First-principles data

[GGA-PBEsol] Gd2O7Ti2 (C2/m): volume = 15.0 Å³/atom
[HSE06+D3] XeF2 (I4/mmm), at 4 GPa: volume = 18.3 Å³/atom
[GGA-PBEsol] Cd2Cu2PAs (P-6m2): volume = 17.3 Å³/atom
[GAM] MAX-phase CGaTa2, +1% biaxial strain in the (0001) plane: volume = 14.2 Å³/atom
[GGA-PBEsol] ordered Zn2SnSe0.5Te2.5 (P3m1): volume = 24.4 Å³/atom
[GGA-PBEsol] LiCu2TaSeS3 (Ima2): volume = 22.7 Å³/atom
[r2SCAN meta-GGA] Cu2Lu2PbS6Sr (Amm2): volume = 21.0 Å³/atom
[r2SCAN meta-GGA] ordered Ga1.5Al1.5N2Sb (P3m1): volume = 16.1 Å³/atom
[r2SCAN meta-GGA] ordered CdS0.5Se0.5 (C2/m): volume = 21.7 Å³/atom
[SevenNet-l3i5 (machine-learned potential)] ordered CuIn0.25Ga0.25Al0.5S2 (Amm2): volume = 19.5 Å³/atom
[PET-MAD-S 1.6+D3(BJ) (machine-learned potential)] C9H6FeO8 (P-1): volume = 11.5 Å³/atom [measured: volume = 11.81 Å³/atom (100 K, diffraction)]
[PET-OMat-S (machine-learned potential)] CrSi (P213), +3% biaxial strain in the (110) plane: volume = 12.6 Å³/atom [measured: unstrained CrSi (P213): volume = 12.33 Å³/atom (diffraction)]
[BEEF-vdW] ordered Fe2In0.5Ga0.5N (P-6m2): volume = 11.6 Å³/atom
[PET-OMat-S (machine-learned potential)] GaNaTe2 (P-4m2), +1% biaxial strain in the (001) plane: volume = 35.9 Å³/atom
[DFT-LDA] orthorhombic AlKO2, -0.8% biaxial strain in the (001) plane: volume = 13.4 Å³/atom [measured: unstrained AlKO2 (Pbca): volume = 14.35 Å³/atom (diffraction)]
[DFT-LDA] Ge2Se3Sn4Te3 (P2/m): volume = 26.3 Å³/atom
[PET-OMat-S (machine-learned potential)] NiP2U (P4/nmm): volume = 15.8 Å³/atom
[rVV10] CH4N2O (Pnma): volume = 8.1 Å³/atom
[rev-vdW-DF2] HfSTe (P-6m2): volume = 25.3 Å³/atom
[rSCAN] Ba4CdO5 (I4/m): volume = 19.4 Å³/atom
[r2SCAN meta-GGA] AuLa3N3 (P4/mmm): volume = 18.5 Å³/atom
[HSE06+D3] CTe2 (P42/mnm), at 1.5 GPa: volume = 32.3 Å³/atom
[r2SCAN meta-GGA] TiFe2Cd (P4/mmm) (remark: doubtful): volume = 15.1 Å³/atom
[BKS (force field)] O2Si (I41/amd), +1% uniaxial strain along [100]: volume = 20.6 Å³/atom [measured: unstrained O2Si (P3121): volume = 12.62 Å³/atom (diffraction)]
[PET-OMat-S (machine-learned potential)] Rb2K2ZnBi2 (R-3m): volume = 48.8 Å³/atom
[r2SCAN meta-GGA] Al5GeIr4 (Cmmm): volume = 14.1 Å³/atom
[WC] LaPt (P63/mmc): volume = 25.8 Å³/atom
[PET-MAD-S 1.6+D3(BJ) (machine-learned potential)] Ge3Cl8 (F-43c), at 4 GPa: volume = 24.2 Å³/atom
[r2SCAN meta-GGA] InO4V-III, +2% biaxial strain in the (001) plane: volume = 13.9 Å³/atom [measured: unstrained InO4V (Cmcm): volume = 13.53 Å³/atom (diffraction)]
[rVV10] C4H9NO2Se (P-1), at 1.5 GPa (remark: doubtful: the cell isn't fully relaxed): volume = 8.5 Å³/atom
[r2SCAN meta-GGA] C2CuGaMn4 (P-6m2): volume = 11.2 Å³/atom
[r2SCAN+D3(BJ)] C6HF2N3O6 (C2), at 1.5 GPa: volume = 11.2 Å³/atom